[r2SCAN] Ga2 Ru1 in Fddd: shear modulus μ = 100 GPa, modulus of elasticity = 254 GPa, Poisson's ratio = 0.26, calculated density = 9.51 g/cm3, bulk modulus = 177 GPa, AU = 0.23
[r2SCAN+U] NaVSi2O6 pyroxene: shear modulus μ = 75.2 GPa, modulus of elasticity = 188 GPa, Poisson's ratio = 0.25, calculated density = 3.51 g/cm3, bulk modulus = 124 GPa, AU = 0.50 [experiment: bulk modulus 114.7 GPa (single crystal, single-crystal XRD in diamond-anvil cell to 11 GPa)]
[r2SCAN] post-perovskite CaSnO3: shear modulus μ = 78.2 GPa, modulus of elasticity = 200 GPa, Poisson's ratio = 0.28, calculated density = 5.64 g/cm3, bulk modulus = 148 GPa, AU = 0.68 [experiment: CaSnO3 (Pnma): shear modulus 88 GPa (powder, ultrasonic interferometry), bulk modulus 167.2 GPa (powder, ultrasonic interferometry); CaSnO3 (perovskite type, Pnma): density 5.572 g/cm³ (X-ray cell volume)]
[r2SCAN] Al2 Ru3 Ti1 in P4/mmm: shear modulus μ = 112 GPa, modulus of elasticity = 289 GPa, Poisson's ratio = 0.29, calculated density = 8.20 g/cm3, bulk modulus = 224 GPa, AU = 0.05
[r2SCAN] Au1 Mg4 Sr1 in Pmma: shear modulus μ = 22.2 GPa, modulus of elasticity = 55.9 GPa, Poisson's ratio = 0.26, calculated density = 4.14 g/cm3, bulk modulus = 38.5 GPa, AU = 0.98
[r2SCAN] Al5 Fe2 La1 in Immm: shear modulus μ = 56.1 GPa, modulus of elasticity = 138 GPa, Poisson's ratio = 0.23, calculated density = 4.55 g/cm3, bulk modulus = 83.7 GPa, AU = 0.19
[r2SCAN] Ag1 Pd1 V3 in I4mm: shear modulus μ = 48.2 GPa, modulus of elasticity = 129 GPa, Poisson's ratio = 0.34, calculated density = 8.32 g/cm3, bulk modulus = 138 GPa, AU = 1.3
[r2SCAN+rVV10] Bi3 Sc4 Te1 in Cmmm: shear modulus μ = 39.6 GPa, modulus of elasticity = 99.3 GPa, Poisson's ratio = 0.25, calculated density = 7.36 g/cm3, bulk modulus = 66.8 GPa, AU = 0.99